Computed values

When the (001) MoFe2B4 surface [Immm] (slab thickness = 6.3 Å) is calculated with LDA, the vacuum work function is 4.75 eV.

When a 2D form of WReSe4 [Cm] (1 layer thick) is calculated with PBE+SOC, the vacuum work function is 4.25 eV.

When the (010) surface of MgCd3O4 [Amm2] (4.3 Å film) is calculated with HSE06 (remark: doubtful), the vacuum work function is 5.51 eV.

When a 2D form of VMn3O8 [R-3m] (1 layer thick) is calculated with PBE+D3(BJ), the vacuum work function is 6.59 eV.

We ran PBEsol on the (001) epsilon-FeSi surface [P213] (slab thickness = 4.4 Å) and found that its vacuum work function is 4.63 eV.

We ran optB86b-vdW on a slab model of the (010) surface of NaO2 (ca. 8 Å thick, outermost oxygen exchanged for sulfur) and found that its vacuum work function is 4.94 eV.

We ran LDA on the (0001) ReFe3 surface [P63/mmc] (slab thickness = 10.0 Å) (remark: doubtful) and found that its vacuum work function is 5.13 eV.

When a slab model of the (100) surface of ZrGa3 (ca. 10 Å thick, outermost gallium exchanged for cadmium) is calculated with LDA, the vacuum work function is 4.40 eV.

We ran PBE on the (010) SrGa2Al2 surface [Imm2] (slab thickness = 8.9 Å) and found that its vacuum work function is 3.40 eV.

We ran PBE on the (010) ordered Ta0.25Nb0.75O2 surface [Cmmm] (slab thickness = 7.0 Å) and found that its vacuum work function is 3.92 eV.

When the (110) V2HfSi surface [Fm-3m] (slab thickness = 4.3 Å) is calculated with PBEsol (remark: doubtful), the vacuum work function is 4.15 eV.

When a 2D form of C [R-3m] (1 layer thick) is calculated with HSE06 (remark: doubtful), the vacuum work function is 4.30 eV. When C (graphene monolayer, P63/mmc) is measured, the work function is 4.65 eV (monolayer, ultraviolet photoemission spectroscopy).